Simulation summary

- HfTaCo6Al4 in Pmm2: PBE average volume per atom 13.0 A^3/atom
- ε-molybdic anhydride, uniaxial strain ε = -0.5% along [010]: LDA average volume per atom 11.8 A^3/atom; vs lab value: unstrained MoO3 (Pnma): volume = 12.68 Å³/atom (diffraction)